r²SCAN run on ZrMgO3 [R3c, #161] finished: volume per atom = 11 Å^3/atom
r²SCAN run on SnHfO4 [P4/mmm, #123] finished: ε(0) = 27
GGA-PBEsol run on BiInSb2 [P-4m2, #115] finished: volume per atom = 39 Å^3/atom
GGA-PBE run on Mg4CdS4Te [R3m, #160] finished: volume per atom = 25 Å^3/atom
SevenNet-l3i5 (machine-learned potential) run on MoW [R-3m, #166], under an applied pressure of 3 GPa (remark: doubtful: it relaxed to a cell whose proportions differ from the given one's by over 8%) finished: lowest ω_opt(Γ) (< 0 if imaginary) = 58.60 cm-1
DFT-LDA run on CrSi2 [P6_422, #181], -2.25% (0001) biaxial strain, out-of-plane dimension fixed (remark: without LO-TO splitting) finished: highest phonon wavenumber at q = 0 (without LO–TO splitting) = 519 cm-1; vs expt.: CrSi2 (P6222): highest zone-centre phonon = 456 cm⁻¹ (the highest Raman-active mode, at 295 K, by Raman spectroscopy, on a single crystal)
GGA-PBE run on KNO3 [R3m], +2% uniaxial strain along [1-100] (remark: without LO-TO splitting) finished: highest phonon wavenumber at q = 0 (without LO–TO splitting) = 1342 cm-1
vdW-DF-C09 run on ZrSi3O8 [C2/m, #12] finished: electron effective mass m* = 1.19 m_e
GGA-PBEsol run on La2ReO5 [I4/m], -1.5% uniaxial strain along [110] finished: computed lowest direct bandgap = 1.001 eV
GGA-PBEsol run on HgNa2I4 [I-4, #82], (001)-plane biaxial strain: -2% finished: electron effective mass m* = 0.41 m_e
PET-OMat-S (machine-learned potential) run on HfWMo2N4 [P2/m] finished: volume per atom = 11 Å^3/atom
DFT-LDA run on AlGaInAs3 [Imm2, #44] finished: formation enthalpy = -0.3 eV/atom
AM05 run on Si5C3Ge2 [R3m, #160], under an applied pressure of 1.5 GPa finished: volume per atom = 15 Å^3/atom
GGA-PBEsol run on In2TeS [Fdd2, #43] finished: m_h* (harmonic average over directions) = 0.517 m_e
r²SCAN run on Si4Ge3C [Pm, #6] (remark: doubtful: it includes the strain energy of another functional's geometry) finished: formation enthalpy = 0.3 eV/atom
GGA-PBEsol run on Al4PAs2Sb [Pmm2, #25], (001)-plane biaxial strain: +3% finished: cell length a = 4.187 angstrom, lattice parameter b = 8.394 angstrom, c-axis length = 5.538 angstrom, ρ = 3.502 g/cm³, average nearest-neighbor distance = 2.466 angstrom, minimum first-shell coordination distance d_min of P = 2.387 angstrom
DFT-LDA run on TiSiP2I2 [Pm, #6], under an applied pressure of 0.5 GPa finished: electronic density of states near the Fermi level (within about 0.2 eV) = 0.311 states/eV per atom
PET-MAD-S 1.6+D3(BJ) (machine-learned potential) run on H4InNF4 [I4/mcm, #140] finished: formation enthalpy = -1.7 eV/atom
GGA-PBE run on cubic perovskite MgCsF3, ε_[111] = -1.5%, uniaxial finished: volume per atom = 15 Å^3/atom
r²SCAN run on MgAgAs-type SnAuLu, under an applied pressure of 2 GPa finished: lowest ω_opt(Γ) (< 0 if imaginary) = 137.0 cm-1
GGA-PBEsol run on Al6NiCoRu [P-3m1, #164], +2% (0001) biaxial strain, out-of-plane dimension fixed (remark: doubtful) finished: ΔE vs. the undeformed cell = 10.04 meV per atom
GGA-PBE run on CuV3Ta2 [P6_3/mmc, #194] finished: cell length a = 4.945 angstrom, c-axis length = 8.393 angstrom
GGA-PBEsol run on PtAgMg2 [Fm-3m, #225], under an applied pressure of 8 GPa (remark: doubtful) finished: Fermi-surface average of v_F = 10.66 10⁵ m/s
WC run on B2NAs [P-4m2, #115] finished: volume per atom = 9 Å^3/atom